First-principles data

Experimentally, Cu5V2O10 (P21/c) has a band gap of 2.03 eV (film, spectroscopic ellipsometry). Calculations on Cu5V2O10 (space group #14) with HSE yield a theoretical energy gap of 2.93 eV.

Calculations on Sr4GeP4 (space group #218) with HSE yield a theoretical energy gap of 1.75 eV.

Calculations on Na2MgCrH6 (space group #123) with r²SCAN yield a theoretical energy gap of 0.00 eV.

Calculations on CaY2SnO6 (space group #148) with r²SCAN yield a theoretical energy gap of 4.70 eV.

Calculations on Na2BeSnF6 (space group #1) with HSE yield a theoretical energy gap of 5.62 eV.

With HSE, we obtain for K2YbMgP2 (space group P-4m2) a theoretical energy gap of 1.52 eV.

With HSE, we obtain for BaAg2MgF6 (space group #14) a theoretical energy gap of 4.16 eV.

Calculations on holmium monoantimonide (space group #225) with r²SCAN+rVV10 (remark: 4f levels left out) yield a theoretical energy gap of 0.00 eV.

With r²SCAN+rVV10, we obtain for C15H12N4 (space group P-1) a theoretical energy gap of 3.66 eV.

With r²SCAN, we obtain for Sc3Rh2In (space group #123) a theoretical energy gap of 0.00 eV.

Calculations on C13H10Cl2O3S (space group #2) with HSE yield a theoretical energy gap of 4.68 eV.

With HSE, we obtain for KBaEuWO6 (space group F-43m) a theoretical energy gap of 3.35 eV.